Calculated properties

With DFT-PBEsol, we obtain for cubic FeZnBaH6 (F-43m) a formation energy of -0.11 eV per atom.
Calculations on half-Heusler YPdBi (F-43m) (+3% uniaxial strain along [110]) with BLYP yield a lowest optical phonon at the zone centre (negative if imaginary) of 101.5 cm⁻¹.
Calculations on hexagonal SiGe (P63mc) (-4.5% biaxial strain in the (0001) plane, other dimensions held) with Tersoff (force field) (remark: without LO-TO splitting) yield a highest zone-center phonon frequency of 578 cm⁻¹. Experimentally, Si0.5Ge0.5 (diamond-type random alloy, Fd-3m) has a highest zone-centre phonon of 490 cm⁻¹ (film, 300 K, Raman scattering).
Calculations on rhombohedral NbSSe (R3m) with GFN1-xTB (tight binding) yield a volume of 16.4 Å³ per atom.
Calculations on orthorhombic Al2B3N4P (Imm2) with DFT-PBE yield a theoretical smallest direct gap of 1.054 eV.
Calculations on epsilon-zirconium dihydride (at 8 GPa) with PW91 yield a density of states within about 0.2 eV of the Fermi level of 0.186 states/eV per atom.
Calculations on orthorhombic TiSnSi2O8 (Cmmm) with DFT-r2SCAN (remark: without LO-TO splitting) yield a highest zone-center phonon frequency of 869 cm⁻¹.
With PBE+D3(BJ), we obtain for orthorhombic Ti2N2IBr (Pmm2) a formation energy of -1.43 eV per atom.
With DFT-PBEsol, we obtain for Pb6SiC5 (Cm) a volume of 20.7 Å³ per atom.
Calculations on tetragonal AlAuMn6C2 (P4/mmm) (on the lattice of Mn6CuAlC2) with DFT-PBE yield a density of states within about 0.2 eV of the Fermi level of 0.628 states/eV per atom, a spin polarisation near the Fermi level of -11.03 % and a largest spin moment on one atom of 2.864 μB.
Calculations on SnSi5 (Imm2) (-3% biaxial strain in the (001) plane) with PET-OMAD-S (machine-learned potential) yield an energy relative to the unstrained cell of 15.31 meV/atom and a mean in-plane stress, positive in tension of -3.861 GPa.
Calculations on MnPSe3 (C2/m) with rev-vdW-DF2 yield a formation energy of -0.20 eV per atom.
With RPBE, we obtain for Sc5YN6 (P2/m) a formation energy of -1.67 eV per atom.
Calculations on tetragonal AlScN2 (P4/mmm) (+2.4% biaxial strain in the (100) plane) with DFT-HSE06 yield a theoretical band gap of 1.75 eV.
Calculations on tetragonal Al2BiLaO6 (I-42m) with DFT-PBEsol yield a theoretical smallest direct gap of 2.601 eV.
With PET-MAD-S 1.6 (machine-learned potential), we obtain for hexagonal NbVHf2N4 (P-6m2) an elastic constant C44 of 161.3 GPa, a Poisson's ratio (Hill average) of 0.220, a longitudinal speed of sound in a polycrystal of 6.818 km/s, a transverse speed of sound in a polycrystal of 4.087 km/s and an elastic Debye temperature of 613.9 K.
Calculations on rhombohedral boron nitride with rev-vdW-DF2 yield a theoretical smallest direct gap of 4.670 eV. As measured, BN (hexagonal (h-BN), P63/mmc) has a smallest direct gap of 6.45 eV (film, doped, 300 K, photocurrent excitation spectroscopy).
With DFT-r2SCAN, we obtain for monoclinic TiHfN2 (C2) (-1.2% biaxial strain in the (001) plane) a density of states within about 0.4 eV of the Fermi level of 0.372 states/eV per atom.
Calculations on trigonal SnTiS3Se (P3m1) (+0.8% biaxial strain in the (0001) plane) with MACE-MPA-0+D3(BJ) (machine-learned potential) yield a volume of 21.9 Å³ per atom.
With DFT-PBEsol, we obtain for AgCuSn (I4mm) (at 16 GPa) a density of states within about 0.2 eV of the Fermi level of 0.246 states/eV per atom and a mean Fermi velocity of 11.12 10⁵ m/s.
Calculations on tetragonal CoTi5Sb2 (I4/mcm) (+3% biaxial strain in the (100) plane) with PET-OMAD-S (machine-learned potential) yield a volume of 17.4 Å³ per atom.
With DFT-PBEsol, we obtain for hexagonal silicon pyrophosphate (P63/m) (+1% biaxial strain in the (0001) plane) a strain normal to the (0001) plane of -0.276 %.
With PBE+D3, we obtain for rhombohedral CaBaF4 (R-3m) (+0.75% biaxial strain in the (11-20) plane) a mean electron effective mass of 0.51 electron masses.
With DFT-PBE, we obtain for Sr2ZrNbO6 (C2/m) a formation energy of -3.05 eV per atom.
With EAM (force field), we obtain for Co3Cu4Pt (P3m1) a volume of 11.8 Å³ per atom.
With RPBE, we obtain for PtPd4CoSi3 (Pm) a density of states within about 0.2 eV of the Fermi level of 0.436 states/eV per atom, a spin polarisation near the Fermi level of -52.12 % and a largest spin moment on one atom of 1.229 μB.
With DFT-PBE, we obtain for trigonal Al2ScIn3N6 (P31m) (-0.8% uniaxial strain along [11-20]) (remark: doubtful) a mean electronic relative permittivity of 6.471 and a long-wavelength refractive index (mean over directions) of 2.544.
With GLLB-SC, we obtain for tetragonal SnHf2O6 (I4/mmm) (at 4 GPa) a mean electron effective mass of 0.40 electron masses.
Calculations on tetragonal tungsten(VI) oxide (P-421m) with DFT-r2SCAN (remark: doubtful) yield a hole mass (harmonic mean over directions) of 1.683 m_e.
Calculations on monoclinic Ga3ScO6 (Cm) (+2% biaxial strain in the (001) plane) with GFN1-xTB (tight binding) yield a volume of 10.6 Å³ per atom.
Calculations on zinc blende gallium(III) arsenide (F-43m) (-4.5% uniaxial strain along [111]) with GW (G0W0 from PBE) (remark: doubtful: the step to a band edge, which was taken from another method's bands, may not hold here) yield a theoretical band gap of 0.21 eV. When unstrained GaAs (cubic, F-43m) is measured, the band gap is 1.4 eV (298 K).
Calculations on YScInN3 (P3m1) with DFT-PBE yield a volume of 13.0 Å³ per atom.